First-principles data

* ordered In$_{0.5}$Ga$_{0.5}$N (space group P3m1): GW (G0W0 from PBE) calculated band gap 0.98 eV [measured: In0.5Ga0.5N (alloy, wurtzite, P63mc): band gap = 1.75 eV (film, 295 K, optical absorption)]
* HfSi2O6 (space group C222), at 3 GPa: GLLB-SC calculated band gap 9.29 eV
* CuCrAsCl (space group R3m): DFT-PBE calculated band gap 0.61 eV
* rock-salt lithium chloride (space group Fm$\bar{3}$m), +3% biaxial strain in the (110) plane: DFT-PBE calculated band gap 6.16 eV [measured: unstrained LiCl (Fm-3m): band gap = 9.4 eV]
* AgInBi$_2$ (space group Immm): MS2 calculated band gap 0.00 eV
* PdRu$_3$ (space group Pm$\bar{3}$m): DFT-PBEsol calculated band gap 0.00 eV
* MnSe (space group P63/mmc), +1.5% biaxial strain in the (10-10) plane: DFT-PBE (remark: doubtful: so small a gap may close between the k-points) calculated band gap 0.03 eV [measured: unstrained MnSe (NaCl type, Fm-3m): band gap = 2.5 eV]
* Ga$_2$NI (space group P$\bar{6}$m2): DFT-HSE06 calculated band gap 0.00 eV
* Na3F2Cl (space group C2/m): HSE06@PBE calculated band gap 6.36 eV
* In2S3 (space group R-3): HSE03 calculated band gap 1.03 eV [measured: In2S3 (β, I41/amd): band gap = 2.0 eV]
* ordered Sc$_{0.6}$Al$_{0.4}$N (space group I4/mmm): DFT-PBEsol calculated band gap 0.18 eV
* ordered Ga$_{0.5}$Al$_{0.5}$N (space group P3m1), +1% biaxial strain in the (0001) plane: PBE+D3 calculated band gap 2.64 eV
* Sr$_2$ZnH$_6$ (space group I4/mmm): DFT-HSE06 calculated band gap 2.26 eV
* Zn3InGaO6 (space group R3m): r2SCAN+D3(BJ) calculated band gap 1.58 eV [measured: Zn3InGaO6 (amorphous): optical gap = 2.95 eV (298 K, nominal target composition, film Zn content differs, Tauc plot)]
* ZrWMo$_2$N$_4$ (space group P$\bar{3}$m1), -1.5% biaxial strain in the (11-20) plane, other dimensions held: DFT-PBE calculated band gap 0.00 eV
* PtBiTe (space group P2$_1$3), -0.5% biaxial strain in the (001) plane: DFT-PBE calculated band gap 0.00 eV [measured: unstrained PtBiTe (pyrite type): band gap = 0 eV (a metal, no gap)]